When a neutral scandium vacancy defect (VSc) in Sc4MoAl3 (space group I4/mmm, no. 139) (pure-element reservoirs, 32-atom supercell) is calculated with hybrid DFT (HSE06) (remark: doubtful: it includes the strain energy of another functional's geometry), the formation energy is 3.25 eV.
When a neutral carbon interstitial (C_i) in MgWRh6 (space group P4/mmm, no. 123) (supercell size: 32 atoms) is calculated with DFT-LDA, the density of states within about 0.4 eV of the Fermi level is 0.742 states/eV per atom.
When a slab model of the (010) surface of MoRuNi (ca. 8 Å thick, in the ordered crystal's own setting, outermost Ni sites occupied by Cu) is calculated with DFT (r2SCAN), the density of states within about 0.2 eV of the Fermi level is 0.707 states/eV per atom.
We ran hybrid DFT (HSE06) on a neutral Sc vacancy in Y3Sc2 (space group R-3m) (35-atom cell, Y-rich) (remark: doubtful: it includes the strain energy of another functional's geometry) and found that its formation energy is 1.95 eV.
When CaPtO3 (space group P6_322, no. 182) is calculated with DFT-LDA, the volume is 13.2 Å³/atom. In the lab, CaPtO3 (Cmcm) shows a volume of 11.40 Å³/atom (diffraction).
We ran MACE-MPA-0 (machine-learned potential) on a neutral silicon vacancy defect (VSi) in Hf4SiC2 (space group P2_1/m, no. 11) (pure-element reservoirs, 28-atom supercell) and found that its formation energy is 2.21 eV.
When a neutral rhodium vacancy defect (VRh) (14-fold site) in Ti2NbRh3 (space group P4/mmm, no. 123) (supercell size: 24 atoms) is calculated with DFT (PBEsol), the density of states within about 0.4 eV of the Fermi level is 0.872 states/eV per atom.
We ran hybrid DFT (HSE06) on a neutral K-on-Na antisite (site 1 of 2) in KNa4I5 (space group Immm) (30-atom cell) and found that its mean outward shift of the defect site's first shell of neighbours is 0.151 Å and its largest shift of a host atom is 0.167 Å.
We ran PET-MAD-S 1.6 (machine-learned potential) on the (100) face of CaAl2Se4 (space group I422, no. 97) (11.2 Å thick) and found that its surface energy is 0.19 J/m2.
We ran hybrid DFT (HSE06) on a neutral W vacancy (site 6 of 6) in HfTiW14 (space group Cmmm) (32-atom cell) and found that its density of states within about 0.4 eV of the Fermi level is 0.447 states/eV per atom.
When iridium-site beryllium (BeIr) (site 1 of 2) in FeIr3 (space group P4/mmm, no. 123) (substituted fraction x = 1/24) is calculated with DFT (r2SCAN), the density of states within about 0.4 eV of the Fermi level is 0.877 states/eV per atom, the net spin moment of the cell is 0.000 μB and the largest spin moment on one atom is 3.216 μB.
When CdGa4Bi4S (space group R3m, no. 160) is calculated with PET-OMAD-S (machine-learned potential) (remark: without LO-TO splitting), the highest zone-center phonon is 304 cm-1.